Calculated properties

* GeSi5N8 [I-4], +0.75% uniaxial strain along [110]: DFT (LDA) lattice constant c 6.484 Å, density 3.948 g/cm³, mean distance to the nearest neighbour 1.743 Å, shortest distance from Ge to its first shell of neighbours 1.824 Å, longest distance from Ge to its first shell of neighbours 1.826 Å, mean transverse strain -0.196 %
* hexagonal TiMoTe4 [P-6m2, No. 187]: rev-vdW-DF2 lattice constant a 3.622 Å, lattice constant c 13.77 Å, density 6.942 g/cm³, mean distance to the nearest neighbour 2.756 Å, shortest distance from Ti to its first shell of neighbours 2.765 Å, longest distance from Ti to its first shell of neighbours 2.765 Å
* rhombohedral ordered AlP0.2As0.8 [R3m, No. 160], cell parameters taken from Ga5PAs4: r2SCAN+D3(BJ) mean electron mass 0.32 electron masses
* rhombohedral Cs2TlGaBr3F3 [R3m, No. 160]: HSE06@PBE calculated band gap 2.3 eV
* orthorhombic BaPbHfZrO6 [Pmmm, No. 47], under uniaxial strain of -2% in the [010] direction: MACE-MPA-0+D3(BJ) (machine-learned potential) energy relative to the unstrained cell 3.958 meV/atom, uniaxial stress, positive in tension -4.327 GPa
* tetragonal GeBiSbTe4 [I-4m2, No. 119]: DFT (LDA) energy of formation 0.0 eV per atom
* trigonal ordered Sn0.25Ge0.75 [P3m1, No. 156], shear strain of +1.5% between the [1-100] and [11-20] directions: GFN1-xTB (tight binding) (remark: without LO-TO splitting) top optical phonon 240 cm⁻¹
* YBi2Pb [P4/mmm]: PET-OMat-S (machine-learned potential) bulk modulus 48 GPa
* YInGa2O6 [R3]: DFT-PBE (remark: doubtful) hole mass (harmonic mean over directions) 3.156 m_e
* NaCl-type LaN, shear strain of +1.5% between the [110] and [001] directions: HSEsol calculated smallest direct gap 0.724 eV
* SnSi3O8 [P-4m2]: HSE06@PBE calculated smallest direct gap 5.578 eV
* monoclinic MnNiP2S6 [C2, No. 5]: DFT-PBEsol largest spin moment on one atom 3.962 μB
* orthorhombic ordered W0.25Mo0.75S2 [Pmm2, No. 25], -1.5% (010) biaxial strain: MACE-MPA-0+D3(BJ) (machine-learned potential) energy relative to the unstrained cell 9.472 meV/atom, mean in-plane stress, positive in tension -5.863 GPa
* cubic BaSnO3 [Pm-3m, No. 221]: GW (G0W0@PBEsol) calculated smallest direct gap 2.531 eV [expt.: smallest direct gap 3.1 eV (cubic perovskite, single crystal, optical transmission)]
* orthorhombic Mg5ZnO6 [Cmmm, No. 65]: DFT-PBEsol hole mass (harmonic mean over directions) 0.846 m_e
* tetragonal TiZrSi2O8 [I-4m2, No. 119]: DFT (LDA) (remark: doubtful) mean electron mass 3.29 electron masses